Simulation summary

Task: estimate the PET-OMAD-S (machine-learned potential) result for Ti3CN2(001) surface (No. 139) (6.4-Å-thick slab).
Answer: γ_surf 1.32 J m-2

Task: estimate the PBE0@PBE result for SnS(010) surface (No. 62) (4.0-Å-thick slab).
Answer: computed bandgap energy 2.51 eV
Experiment gives bulk SnS (alpha-SnS, orthorhombic Pnma) a band gap of 1.05 eV.

Task: estimate the rigid-ion Morse (force field) result for TiGe2O6 (C222).
Answer: average volume per atom 17.8 Å^3/atom

Q: What does PET-OMat-S (machine-learned potential) give for Si3Ge2C (No. 6)?
A: The SiGe–SiC mixing energy (Pm endmembers as reference) is 136.9 meV per atom.

Q: What does DFT (PBE) give for Ta2Si (No. 140)?
A: The average volume per atom is 16.3 Å^3/atom.

Q: What does PET-MAD-S 1.6 (machine-learned potential) give for a neutral missing N atom (next to 2 Mo and 4 W) in ordered W0.5Mo0.5N (No. 25) (pure-element reservoirs, 32-atom supercell)?
A: The defect formation enthalpy ΔHf is 0.85 eV.

Task: estimate the PET-OMAD-S+D3(BJ) (machine-learned potential) result for PbCsBrCl2 (No. 31).
Answer: heat of formation -1.60 eV atom⁻¹

Task: estimate the DFT (PBE) result for MoTiGe2Si2(110) surface (No. 22) (4.2-Å-thick slab).
Answer: computed bandgap energy 0.00 eV

Q: What does PW91 give for Ti2CN(110) surface (No. 123) (4.3-Å-thick slab)?
A: The work function φ is 3.14 eV.

Q: What does DFT (PBE) give for GaF3 (R-3c)?
A: The bulk modulus is 36 GPa.
When GaF3 (R-3c) is measured, the bulk modulus is 28 GPa (powder, angle-dispersive X-ray diffraction up to 10 GPa).

Q: What does DFT (PBEsol) give for Ga2Al2CO4 (No. 9)?
A: The heat of formation is -1.88 eV atom⁻¹.

Task: estimate the optB88-vdW result for the (10-10) surface of Cs3NbAl2C3 (P-62m) (5.4 Å film).
Answer: γ_surf 0.71 J m-2